First-principles data

rhombohedral CdSn4Te5 (R-3m)
functional: r2SCAN+rVV10
bulk modulus: 49 GPa

triclinic NaW2O4F5 (P1)
functional: r2SCAN+rVV10
bulk modulus: 23 GPa

orthorhombic K2ZnSe2 (Ibam)
functional: r2SCAN
bulk modulus: 24 GPa

rhombohedral AgCr2As2S4 (R-3m)
functional: r2SCAN
bulk modulus: 56 GPa

orthorhombic Hf2O(AsO4)2 (Cmce)
functional: r2SCAN
bulk modulus: 146 GPa

LiCu4In (F-43m)
functional: r2SCAN
bulk modulus: 103 GPa

tetragonal Hf2Co2SbAs (I-42d)
functional: r2SCAN
bulk modulus: 160 GPa

orthorhombic AgPbRu2O7 (Imma)
functional: PBEsol
bulk modulus: 177 GPa

rhombohedral In2BiTe (R-3m)
functional: r2SCAN+rVV10
bulk modulus: 51 GPa

tetragonal Tl2OsO6 (P4_2/mnm)
functional: r2SCAN
bulk modulus: 121 GPa

B2 NiAl (Pm-3m)
functional: r2SCAN
bulk modulus: 178 GPa
experiment: bulk modulus = 158 GPa

tetragonal RbHf2N3 (I4/mmm)
functional: r2SCAN
bulk modulus: 159 GPa

MoCoNi2 (Pmmn)
functional: r2SCAN
bulk modulus: 238 GPa

monoclinic Mg5CdS6 (C2/m)
functional: r2SCAN
bulk modulus: 80 GPa

CsTi3O6 (C2/m)
functional: PBEsol
bulk modulus: 74 GPa

orthorhombic Pt11Ge6 (Imm2)
functional: r2SCAN
bulk modulus: 186 GPa

rhombohedral RbHf4N5 (R-3m)
functional: PBEsol
bulk modulus: 178 GPa

tetragonal MgV2O4 (I4_1/a)
functional: r2SCAN+U
bulk modulus: 177 GPa

rhombohedral KHf2Zr2N5 (R-3m)
functional: r2SCAN+rVV10
bulk modulus: 180 GPa

tetragonal SrZrSb (I4/mmm)
functional: r2SCAN+rVV10
bulk modulus: 52 GPa

orthorhombic Y2NiRhSi2 (Pmc2_1)
functional: r2SCAN
bulk modulus: 124 GPa

cubic PbGeClF3 (P2_13)
functional: r2SCAN+rVV10
bulk modulus: 25 GPa

orthorhombic ScInI6 (Pnnm)
functional: r2SCAN
bulk modulus: 7 GPa

tetragonal Lu2InSi2 (P4/mbm)
functional: r2SCAN
bulk modulus: 85 GPa

tetragonal Na2Si2O5 (I4/m)
functional: r2SCAN
bulk modulus: 48 GPa

triclinic Be2SiO4 (P-1)
functional: r2SCAN
bulk modulus: 185 GPa
experiment: Be2SiO4 (R-3): bulk modulus = 201 GPa (high-pressure X-ray diffraction)

orthorhombic RbCuSiTe2Se (C222_1)
functional: r2SCAN+rVV10
bulk modulus: 19 GPa

cubic PbIn2O4 (Fd-3m)
functional: r2SCAN
bulk modulus: 132 GPa

monoclinic Ti2V4C5 (C2/m)
functional: r2SCAN
bulk modulus: 236 GPa

orthorhombic SiS (Cmcm)
functional: r2SCAN+rVV10
bulk modulus: 32 GPa

dehydroxylated pyrophyllite (Al2Si4O11) (P-1)
functional: r2SCAN+D4
bulk modulus: 56 GPa

cubic Li5ScF8 (P4_332)
functional: r2SCAN
bulk modulus: 55 GPa